Simulation summary

intermetallic ScTaFe$_{4}$ (F-43m) by DFT-HSE06 => electronic density of states near the Fermi level (within about 0.4 eV) 0.310 states/eV per atom, near-E$_{F}$ spin polarization 45.86 %, largest local spin magnetic moment μ$_{spin}$ 2.853 μB; vs experimental value: ScTaFe4 (alloy, P63/mmc): ordered moment 0.38 μB (for Fe, 1.5 K, neutron powder diffraction)